Computed values

Calculations on Mn2Co4SiGe (P4/mmm) (1 + 1 superlattice) with PBEsol yield a net spin moment of 1.25 Bohr magnetons per atom. Calculations on hexagonal EuAgAs (P6<sub>3</sub>/mmc, no. 194) with HSE06 yield a net spin moment of 2.33 Bohr magnetons per atom. In the lab, EuAgAs (P63/mmc) shows a saturation moment per atom of 2.217 μB (single crystal, in a saturating field, in the basal plane, 2 K, dc magnetization at 9 T). Calculations on hexagonal Mn<sub>6</sub>CoNi (P-6m2, no. 187) (superlattice, 1/1 stacking) with BEEF-vdW yield a net spin moment of 0.06 Bohr magnetons per atom. Calculations on CoNiPdInSb (Pmc21) (2 + 2 superlattice) with r²SCAN (remark: doubtful) yield a net spin moment of 0.17 Bohr magnetons per atom. Calculations on Pu2Ir3Rh3B4 (P6/mmm) (1 + 1 superlattice) with PBEsol (remark: doubtful: differences from other cells or methods may come from unequal k-meshes, smearings or other settings) yield a net spin moment of 0.87 Bohr magnetons per atom. With PBEsol, we obtain for orthorhombic BaSrCuO<sub>3</sub> (Pmmn, no. 59) (superlattice, 2/2 stacking) (remark: doubtful) a net spin moment of 0.03 Bohr magnetons per atom. Calculations on monoclinic FeReAu<sub>2</sub>Ga<sub>4</sub> (P2/m, no. 10) (superlattice, 2/2 stacking) with PBEsol yield a net spin moment of 0.17 Bohr magnetons per atom. With LDA, we obtain for VFePt2 (P4/mmm) (remark: doubtful) a net spin moment of 0.22 Bohr magnetons per atom.